First-principles data

formula, symmetry, case, functional, remark, result, experiment
Cd2SnGeAs4, Aem2, -, TM, doubtful: it includes the strain energy of another functional's geometry, relative energy E_rel (reference: I-42m ordering) -3.610 meV per atom, -
PbS, No. 186, biaxially strained by +1% in the (0001) plane, rev-vdW-DF2, -, V/N 29.6 Å3/atom, "unstrained PbS (Fm-3m): volume = 25.91 Å³/atom (150 K, diffraction)"
Ni, No. 225, "[111] axis strained by +1.5%, remaining dimensions unchanged", DFT-LDA, -, magnetic moment per atom 0.58 Bohr magnetons per atom, unstrained Ni (Fm-3m): saturation moment per atom = 0.604 μB (extrapolated to 0 K)
AuNb, No. 123, -, DFT (PBEsol), -, V/N 16.9 Å3/atom, -
Zn4TeSSe2, No. 8, -2.4% strain applied along the [010] axis, r2SCAN meta-GGA, -, V/N 23.0 Å3/atom, -
SnSi2, No. 6, -, DFT (PBEsol), -, length of lattice vector a 7.111 Å; cell length b 4.102 Å; unit-cell edge length c 10.02 Å; calculated density 3.975 g cm⁻³; average nearest-neighbor distance 2.436 Å; β (conventional cell) 90.24 deg, -
Hg2Ge2PAs3, No. 5, biaxially strained by +1% in the (001) plane, r2SCAN meta-GGA, -, E_strain 1.789 meV per atom; half-trace of the in-plane stress tensor (compression negative) 1.227 GPa, -
tetragonal perovskite ZrSrO3, -, under 12 GPa pressure, HSE06 hybrid DFT, -, average electron effective mass 0.66 m0, -
Pb4SrTe2Se3, No. 8, -, HSE06 hybrid DFT, -, calculated band-gap energy 1.52 eV, -
Be2Si2P3As, P1, P1 order with 58% unlike pairs, PET-OMat-S+D3(BJ) (machine-learned potential), -, heat of formation -0.29 eV per atom, -
1T''-VTe2, -, -, DFT-LDA, -, density of states N(E) averaged over approximately EF ± 0.4 eV 0.693 states/eV per atom, -
In2SeS, P-6m2, +1% biaxial strain in the (0001) plane, SevenNet-l3i5+D3(BJ) (machine-learned potential), -, E_strain 1.592 meV per atom; half-trace of the in-plane stress tensor (compression negative) 0.893 GPa, -
Sn2H2Cl4, No. 14, -, DFT-LDA, doubtful: it relaxed to a cell whose proportions differ from the given one's by over 8%, average electron effective mass 0.94 m0, -
MoNb2HfC4, No. 12, +0.75% strain applied along the [001] axis, DFT (PBEsol), -, V/N 11.1 Å3/atom, -
VWTa2S8, No. 156, -, mBEEF, doubtful: it includes the strain energy of another functional's geometry, heat of formation -0.92 eV per atom, -
MnPd8, No. 139, FM state, HSE06 hybrid DFT, -, density of states N(E) averaged over approximately EF ± 0.4 eV 0.460 states/eV per atom; degree of spin polarisation around EF -53.16 %; largest local spin magnetic moment μ_spin 4.393 μ_B, -
Ta2VSi2, No. 127, -, r²SCAN-L, -, V/N 14.9 Å3/atom, -
HgN4H8Cl2, No. 12, -, PET-OMat-S+D3(BJ) (machine-learned potential), -, bulk modulus 23 GPa, -
ordered Ta0.5Nb0.5Al3, No. 123, -, r2SCAN meta-GGA, -, density of states N(E) averaged over approximately EF ± 0.4 eV 0.150 states/eV per atom, -
La3Pd4Cd4, Immm, -, SevenNet-0 (machine-learned potential), without LO-TO splitting, highest Γ-point phonon frequency 146 cm-1, -
Ga3Ru7, No. 12, -, r2SCAN meta-GGA, doubtful: two programs disagree under PBEsol, average nearest-neighbor distance 2.547 Å, -
Al4BN4As, No. 160, -, r2SCAN meta-GGA, -, density of states N(E) averaged over approximately EF ± 0.2 eV 0.101 states/eV per atom, -
SnO, No. 31, biaxially strained by -1.5% in the (100) plane, r²SCAN+rVV10, -, average electron effective mass 0.32 m0, -
Co3Rh2, No. 69, under 10 GPa pressure, WC, -, calculated band-gap energy 0.00 eV, -